Crystal & Space group & System & Functional & Result & experimental value \\
\hline
trigonal ordered Mg₀.₅Cd₀.₅Te & P3m1 & +1.5% equibiaxial strain in (0001), other strain components zero & r2SCAN meta-GGA & electron effective mass 0.14 m0 & - \\
cubic Ru₂FeSn & Fm3̄m & +1.2% biaxial strain parallel to (001) & SevenNet-l3i5 (machine-learned potential) & atomic volume 15 Å3/atom & unstrained Ru2FeSn (Fm-3m): volume = 14.91 Å³/atom (diffraction) \\
K3RbSeTe4 & Imm2 & - & DFT (PBE) & atomic volume 43 Å3/atom & - \\
MgCdZn2O4 & Pm & - & SevenNet-l3i5 (machine-learned potential) & K_0 114 GPa & - \\
orthorhombic SbVCl₄I₄ & Pmmm & shear strain of +4.5% between the [100] and [001] directions & PBE+D3(BJ) & average distance from each atom to its closest neighbor 2.554 angstrom; shortest I–X distance (X in the first shell) 2.737 angstrom; d_max from I to its first coordination shell 2.979 angstrom & - \\
cubic AgAl₅S₈ & F4̄3m & same cell size and shape as AgAl₅Se₈ & DFT (PBE) & average distance from each atom to its closest neighbor 2.473 angstrom; average of the 4 shortest interatomic distances from the S site 2.574 angstrom & - \\
monoclinic ordered Sn₀.₇₅Ge₀.₂₅O & Cm & - & rev-vdW-DF2 & ΔH_f -1.4 eV/atom & - \\
h-BN & P63/mmc & +2% uniaxial strain along [1-100], other dimensions held & HSE06@PBE & theoretical E_g 4.7 eV & unstrained BN (hexagonal, P63/mmc): band gap = 6.4 eV (approximate) \\
rhombohedral Ta₅C₂N₃ & R3̄m & under 8 GPa & DFT (PBEsol) & a 3.092 angstrom; unit-cell parameter c 38.03 angstrom; density ρ 15.36 g/cc; average distance from each atom to its closest neighbor 2.171 angstrom; average of the 6 shortest interatomic distances from the Ta site 2.190 angstrom & - \\
tetragonal CuGaS₂ & P4/mmm & ε_[001] = +1%, uniaxial & DFT (PBEsol) & lowest optical phonon frequency at Γ (imaginary shown as negative) 71.61 cm⁻¹ & - \\
LuPtGa2 & P4/mmm & - & PET-OMat-S (machine-learned potential) & Voigt–Reuss–Hill shear modulus 35.24 GPa; isotropic Young's modulus in the Voigt–Reuss–Hill (VRH) scheme 94.65 GPa; elastic constant C11 144.2 GPa; elastic constant C12 110.6 GPa; elastic constant C13 68.87 GPa; elastic constant C33 131.6 GPa & - \\
tetragonal CoFe & I4₁/amd & - & DFT (PBEsol) & a 3.449 angstrom; unit-cell parameter c 7.267 angstrom; density ρ 8.821 g/cc; average distance from each atom to its closest neighbor 2.439 angstrom; d_min(Co–any atom) 2.439 angstrom & CoFe (phase not stated): density = 8.3 g/cm³ (Permendur, nominal 50% Co) \\
GeSiN2O & Cm & -3% uniaxial strain along [010] & DFT (PBE) & a 5.741 angstrom; lattice parameter b 8.924 angstrom; unit-cell parameter c 5.065 angstrom; density ρ 3.705 g/cc; average distance from each atom to its closest neighbor 1.723 angstrom; shortest Ge–X distance (X in the first shell) 1.783 angstrom & - \\
MgSiAs2 & Pna21 & - & PET-OMat-S (machine-learned potential) & atomic volume 24 Å3/atom & - \\
monoclinic PbGeSiS₆ & P2 & - & r2SCAN meta-GGA & theoretical minimum direct band gap 0.454 eV & - \\
delafossite AgInO2 & R-3m & -2.4% biaxial strain in the (10-10) plane & DFT (PBEsol) & E(ε) − E(0) 14.23 meV atom⁻¹; mean in-plane stress σ_∥ (positive = tensile) -6.667 GPa & - \\